According to PET-MAD-S 1.6 (machine-learned potential), monoclinic MoS6Se2Ti3 [C2/m, no. 12] has a cell volume per atom of 19.7 Å3/atom.

At the DFT-r2SCAN level, trigonal NbNi2TiZn2 [P-3m1, no. 164] shows a cell volume per atom of 13.4 Å3/atom.

At the SevenNet-0 (machine-learned potential) level, tetragonal Ca2O2Se2Zr [I4/mmm, no. 139] shows a cell volume per atom of 19.5 Å3/atom.

At the DFT-r2SCAN level, tetragonal CCoLa2Mg [P4/mmm, no. 123] (at p = 8 GPa) shows a cell volume per atom of 20.0 Å3/atom.

According to r2SCAN+D3(BJ), orthorhombic C12H14Ru [P212121, no. 19] (at p = 3 GPa) has a cell volume per atom of 7.3 Å3/atom. When C12H14Ru (P212121) at ambient pressure is measured, the volume is 8.68 Å³/atom (100 K, diffraction).

According to DFT-PBEsol, IrSnTe4 [C2/m] (P2/m order with 0% unlike pairs) has a cell volume per atom of 26.8 Å3/atom.

According to DFT-PBEsol, tetragonal BiLi3O4 [I-42m, no. 121] has a cell volume per atom of 11.9 Å3/atom.

At the DFT-r2SCAN level, MgBePbGeAs4 [C2] shows a cell volume per atom of 24.1 Å3/atom.

According to PET-OMat-S (machine-learned potential), tetragonal AuOsSc2 [P4/mmm, no. 123] has a cell volume per atom of 18.2 Å3/atom.

According to Stillinger-Weber (force field), HgZn3S4 [Amm2] (Imm2 order) has a cell volume per atom of 21.2 Å3/atom.

At the DFT-HSE06 level, tetragonal AlMgNi2 [P4/mmm, no. 123] shows a cell volume per atom of 12.8 Å3/atom.

According to HISS, trigonal Cl6PuTl2 [P-3m1, no. 164] has a cell volume per atom of 31.4 Å3/atom.

At the DFT-PBEsol level, tetragonal Pb3Se5Sn3Te [P4mm, no. 99] shows a cell volume per atom of 28.3 Å3/atom.

According to rigid-ion Morse (force field), GeSiO4 [I41md] has a cell volume per atom of 8.9 Å3/atom.

According to DFT-r2SCAN, monoclinic BaHf2O7Zr [C2, no. 5] has a cell volume per atom of 13.3 Å3/atom.

According to DFT-r2SCAN, SrIr3Zn2 [P6/mmm] has a cell volume per atom of 17.5 Å3/atom.

At the AM05 level, RbLiRhF6 [P312] shows a cell volume per atom of 16.9 Å3/atom.

At the PET-OMAD-S (machine-learned potential) level, Hg8SeTe7 [Pmm2] (-2.4% biaxial strain in the (001) plane) shows a cell volume per atom of 33.4 Å3/atom.

According to DFT-r2SCAN, tetragonal BiMnNO [P4/nmm, no. 129] (at p = 12 GPa) has a cell volume per atom of 13.4 Å3/atom.

At the PET-OMat-S (machine-learned potential) level, hcp Nb [P63/mmc, no. 194] shows a cell volume per atom of 18.9 Å3/atom. As measured, Nb (Im-3m) has a volume of 18.07 Å³/atom (diffraction).

According to SevenNet-l3i5 (machine-learned potential), tetragonal CdO3Sr2 [I4/mmm, no. 139] has a cell volume per atom of 16.4 Å3/atom.

At the HSE06+D3 level, tetragonal CClN [I4mm, no. 107] shows a cell volume per atom of 24.7 Å3/atom. Measurements on CClN (Pmmn) find a volume of 21.63 Å³/atom (diffraction).

According to vdW-DF3-opt2, cubic BaSi2 (at p = 3 GPa) has a cell volume per atom of 24.1 Å3/atom. Experimentally, BaSi2 (P-3m1) at ambient pressure has a volume of 25.20 Å³/atom (diffraction).

At the SCAN+rVV10 level, rhombohedral AsSbSeTe2 [R3m, no. 160] shows a cell volume per atom of 28.2 Å3/atom.

According to DFT-HSE06, trigonal Pb3S2Te [P-3m1, no. 164] (P3m1-type order, 33% pairs of dissimilar atoms) has a cell volume per atom of 29.0 Å3/atom.

According to DFT-PBEsol, tetragonal CdHgS4Zn2 [I-42m, no. 121] (uniaxially strained by -1% along [001]) has a cell volume per atom of 21.9 Å3/atom.

According to DFT-r2SCAN, Nb4MgC2As [P-6m2] has a cell volume per atom of 15.3 Å3/atom.

At the DFT-r2SCAN level, FePt [R-3m] shows a cell volume per atom of 14.0 Å3/atom. Experiment gives FePt (P4/mmm) a volume of 13.70 Å³/atom (diffraction).

According to rVV10, trigonal As2Mg2Sc [P-3m1, no. 164] ((10-10) biaxial strain, ε = -1%) has a cell volume per atom of 21.2 Å3/atom.

According to SevenNet-l3i5 (machine-learned potential), monoclinic AgCo2In4Ti4 [P2/m, no. 10] ((001) biaxial strain, ε = -2.4%) has a cell volume per atom of 17.6 Å3/atom.

At the MACE-MPA-0 (machine-learned potential) level, orthorhombic BaCd5Ir2 [Immm, no. 71] shows a cell volume per atom of 24.7 Å3/atom.

At the DFT-PBEsol level, monoclinic MgNi2O3 [C2/c, no. 15] (remark: not the ground state) shows a cell volume per atom of 9.0 Å3/atom.